DFT results

ScNbSi (#139), neutral niobium vacancy, 30-atom cell, μ_i = μ_i(pure element) | PET-OMAD-S (machine-learned potential) | defect formation energy: 1.92 eV
Nb2RhCo2 (#127), nickel at the rhodium position, sublattice concentration 1/6 | HSE | average DOS within approximately ±0.4 eV of the Fermi level: 0.398 states/eV per atom
NbW3S5Te3 (#156), antimony at the tellurium position (site 1 of 3), sublattice concentration 1/12 | r²SCAN | average DOS within approximately ±0.4 eV of the Fermi level: 0.371 states/eV per atom
La8PdSn2 (#12), (001)-oriented surface, 19.3 Å slab | HSE | computed bandgap: 0.00 eV
LaYGa2Al2 (#164), neutral aluminum vacancy, 24-atom host supercell | OFR2 | average DOS within approximately ±0.4 eV of the Fermi level: 0.606 states/eV per atom
Mg2GaAl2 (P2/m), (001) surface, 6.9 Å film | GGA-PBEsol | average DOS within approximately ±0.2 eV of the Fermi level: 0.417 states/eV per atom
Ba2Se3 (#2) | optB88-vdW | computed direct gap E_g,dir: 1.389 eV
Li3AlGa2O6 (#8), neutral oxygen vacancy (site 2 of 4), 36-atom cell, μ_i = μ_i(pure element) | r²SCAN+rVV10 | defect formation energy: 3.44 eV
Pd3Mg (#69) | r²SCAN | computed bandgap: 0.00 eV
K2Li4AsSb (#25), strontium at the potassium position (site 2 of 2), sublattice concentration 1/8 | HSE | computed energy separation between the highest filled and lowest empty states: 0.000 eV
CaAg3In (#107), (100)-oriented surface, 4.1 Å slab | HSE | work function: 3.44 eV
Ba2S (#129), neutral barium self-interstitial, 24-atom host supercell | SCAN+rVV10 | average DOS within approximately ±0.4 eV of the Fermi level: 0.723 states/eV per atom
Rb6AlSb3 (P21/m) | HSE | computed largest gap near E_F: 0.884 eV | computed energy separation between the highest filled and lowest empty states: 0.884 eV
LaAu2ZnGa (#119), (100)-oriented surface, 8.6 Å slab | GGA-PBEsol | average DOS within approximately ±0.2 eV of the Fermi level: 0.680 states/eV per atom
MgRh6SiAs3 (#187) | AM05 (remark: doubtful: it includes the strain energy of another functional's geometry) | E_f: -0.67 eV/atom
Ti5Rh3 (#123), tantalum at the titanium position (site 1 of 3), sublattice concentration 1/20 | HSE | average DOS within approximately ±0.4 eV of the Fermi level: 0.508 states/eV per atom
Sr2FeTaO6 (#225), phosphorus at the oxygen position, sublattice concentration 1/24 | r²SCANh (remark: not the ground state) | computed largest gap near E_F: 1.233 eV | computed energy separation between the highest filled and lowest empty states: 1.233 eV | total spin magnetic moment of the cell: 19 μ_B | highest spin moment of any atom: 4.139 μ_B; vs expt.: Sr2FeTaO6 (alloy, Pnma): band gap 2.08 eV (nanostructure, diffuse reflectance)
Y2C electride, (11-20)-oriented surface, 8.9 Å slab | GGA-PBEsol | average DOS within approximately ±0.2 eV of the Fermi level: 0.985 states/eV per atom
In4AlP4As (#44), ruthenium at the indium position (site 3 of 4), sublattice concentration 1/20 | r²SCAN | unit-cell parameter a: 4.100 angstrom | lattice parameter b: 4.112 angstrom | unit cell dimension c: 29.42 angstrom | mean distance between the dopant and its 4 nearest neighbours: 2.291 angstrom | change in average atomic volume: -1.275 %
RuRh2Co (#123), (110)-oriented surface, 5.6 Å slab | r²SCAN (remark: doubtful) | work function: 4.81 eV
Cs3GaP2 (#14), silicon at the gallium position (site 1 of 2), sublattice concentration 1/8 | HSE | computed largest gap near E_F: 0.906 eV | computed energy separation between the highest filled and lowest empty states: 0.701 eV | total spin magnetic moment of the cell: 1 μ_B | highest spin moment of any atom: 0.133 μ_B
Ta4Rh (#87), (110)-oriented surface, 10.1 Å slab | HSE | average DOS within approximately ±0.2 eV of the Fermi level: 0.897 states/eV per atom
Mo6Cr7 (#166) | r²SCAN+SOC | average DOS within approximately ±0.4 eV of the Fermi level: 1.043 states/eV per atom
IrPTe (#61), (001)-oriented surface, 6.1 Å slab | LDA (remark: doubtful: it includes the strain energy of another functional's geometry) | surface formation energy: 0.98 J/m2